Q: What does r²SCAN give for hexagonal Co<sub>6</sub>WNb (space group No. 187)?
A: The C<sub>33</sub> is 538.0 GPa, the C<sub>44</sub> is 128.0 GPa, the isotropic Poisson ratio (VRH) is 0.283, the v<sub>L</sub> (polycrystal) is 6.464 km/s, the transverse elastic wave velocity in the polycrystal is 3.556 km/s and the θ<sub>D</sub>^el is 524.0 K.

Task: estimate the GGA-PBEsol result for tetragonal LiKTe (space group No. 129).
Answer: C<sub>33</sub> 31.63 GPa, C<sub>44</sub> 10.88 GPa, isotropic Poisson ratio (VRH) 0.251, v<sub>L</sub> (polycrystal) 3.399 km/s, transverse elastic wave velocity in the polycrystal 1.961 km/s and θ<sub>D</sub>^el 210.7 K

Task: estimate the GGA-PBEsol result for tetragonal platinum(II) sulfide.
Answer: C<sub>33</sub> 327.6 GPa, C<sub>44</sub> 28.37 GPa, isotropic Poisson ratio (VRH) 0.395, v<sub>L</sub> (polycrystal) 4.347 km/s, transverse elastic wave velocity in the polycrystal 1.813 km/s and θ<sub>D</sub>^el 231.8 K

Q: What does GGA-PBEsol give for tetragonal MoTiN (space group No. 109)?
A: The C<sub>33</sub> is 170.6 GPa, the C<sub>44</sub> is 91.37 GPa, the intraband plasma frequency ω<sub>p</sub> (isotropic average) is 3.157 eV, the in-plane Drude plasma frequency is 3.503 eV, the unscreened plasma frequency along c is 2.314 eV and the (ρλ)_avg over directions is 12.80 10⁻¹⁶ Ω m².

Q: What does GGA-PBEsol give for tetragonal SnCd<sub>3</sub>Te<sub>4</sub> (space group No. 123)?
A: The C<sub>33</sub> is 113.7 GPa, the C<sub>44</sub> is 19.57 GPa, the isotropic Poisson ratio (VRH) is 0.306, the v<sub>L</sub> (polycrystal) is 3.469 km/s, the transverse elastic wave velocity in the polycrystal is 1.834 km/s and the θ<sub>D</sub>^el is 201.2 K.

Task: estimate the LDA result for NaYS2 (space group R-3m).
Answer: C<sub>33</sub> 74.08 GPa, C<sub>44</sub> 30.56 GPa, isotropic Poisson ratio (VRH) 0.233, v<sub>L</sub> (polycrystal) 5.387 km/s, transverse elastic wave velocity in the polycrystal 3.177 km/s and θ<sub>D</sub>^el 378.2 K

Task: estimate the GGA-PBEsol result for rhombohedral AlBNAs (space group No. 160) (-2% uniaxial strain along [0001]).
Answer: C<sub>33</sub> 373.4 GPa, C<sub>44</sub> 72.78 GPa, strain energy E<sub>s</sub> 5.385 meV atom⁻¹, uniaxial stress σ (positive in tension) -7.027 GPa, isotropic Poisson ratio (VRH) 0.234 and v<sub>L</sub> (polycrystal) 8.349 km/s

Q: What does GGA-PBEsol give for tetragonal ordered ZnS<sub>0.5</sub>Se<sub>0.5</sub> (space group No. 115) (+3% biaxial strain in the (001) plane)?
A: The C<sub>33</sub> is 80.47 GPa, the C<sub>44</sub> is 43.12 GPa, the strain energy E<sub>s</sub> is 8.582 meV atom⁻¹, the mean biaxial stress (tension positive) is 2.327 GPa, the isotropic Poisson ratio (VRH) is 0.296 and the v<sub>L</sub> (polycrystal) is 4.726 km/s.

Q: What does GGA-PBEsol give for BeSO4 (space group I-4)?
A: The C<sub>33</sub> is 92.87 GPa, the C<sub>44</sub> is 34.03 GPa, the isotropic Poisson ratio (VRH) is 0.116, the v<sub>L</sub> (polycrystal) is 5.571 km/s, the transverse elastic wave velocity in the polycrystal is 3.671 km/s and the θ<sub>D</sub>^el is 525.0 K.

Q: What does GGA-PBEsol give for D022 NbAl3 (space group I4/mmm)?
A: The C<sub>33</sub> is 284.7 GPa, the C<sub>44</sub> is 110.2 GPa, the ω<sub>max</sub>(Γ) of the simulation cell is 396.1 cm-1, the isotropic Poisson ratio (VRH) is 0.176, the v<sub>L</sub> (polycrystal) is 7.814 km/s and the transverse elastic wave velocity in the polycrystal is 4.900 km/s.

Task: estimate the GGA-PBEsol result for rhombohedral GaY<sub>2</sub>ScN<sub>4</sub> (space group No. 166).
Answer: C<sub>33</sub> 362.6 GPa, C<sub>44</sub> 85.37 GPa, isotropic Poisson ratio (VRH) 0.300, v<sub>L</sub> (polycrystal) 7.166 km/s, transverse elastic wave velocity in the polycrystal 3.833 km/s and θ<sub>D</sub>^el 552.9 K

Task: estimate the GGA-PBEsol result for tetragonal CdKP (space group No. 129).
Answer: C<sub>33</sub> 48.35 GPa, C<sub>44</sub> 14.91 GPa, isotropic Poisson ratio (VRH) 0.254, v<sub>L</sub> (polycrystal) 3.834 km/s, transverse elastic wave velocity in the polycrystal 2.203 km/s and θ<sub>D</sub>^el 249.0 K

Q: What does LDA give for delafossite CuAlO2 (space group R-3m)?
A: The C<sub>33</sub> is 636.9 GPa, the C<sub>44</sub> is 39.94 GPa, the isotropic Poisson ratio (VRH) is 0.309, the v<sub>L</sub> (polycrystal) is 7.743 km/s, the transverse elastic wave velocity in the polycrystal is 4.068 km/s and the θ<sub>D</sub>^el is 635.5 K.

Task: estimate the GGA-PBEsol result for AgNiAl3 (space group P3m1).
Answer: C<sub>33</sub> 243.8 GPa, C<sub>44</sub> 71.48 GPa, intraband plasma frequency ω<sub>p</sub> (isotropic average) 5.491 eV, in-plane Drude plasma frequency 5.782 eV, unscreened plasma frequency along c 4.856 eV and (ρλ)_avg over directions 15.48 10⁻¹⁶ Ω m²

Task: estimate the GGA-PBEsol result for alpha-germanium telluride (space group No. 160) (-0.75% biaxial strain in the (0001) plane).
Answer: C<sub>33</sub> 56.84 GPa, C<sub>44</sub> 45.32 GPa, strain energy E<sub>s</sub> 0.969 meV atom⁻¹, mean biaxial stress (tension positive) -0.779 GPa, isotropic Poisson ratio (VRH) 0.195 and v<sub>L</sub> (polycrystal) 3.790 km/s
Experimentally, unstrained GeTe (rhombohedral, R3m) has a Poisson's ratio of 0.25 (ceramic, 300 K, derived from ultrasonic sound velocities) and a longitudinal speed of sound of 3.384 km/s (ceramic, 300 K, ultrasonic flaw detector).

Task: estimate the GGA-PBEsol result for tetragonal Ca<sub>3</sub>BN<sub>3</sub> (space group No. 123) (-3.6% biaxial strain in the (001) plane).
Answer: C<sub>33</sub> 149.5 GPa, C<sub>44</sub> 10.25 GPa, strain energy E<sub>s</sub> 23.69 meV atom⁻¹, mean biaxial stress (tension positive) -7.825 GPa and isotropic Poisson ratio (VRH) 0.355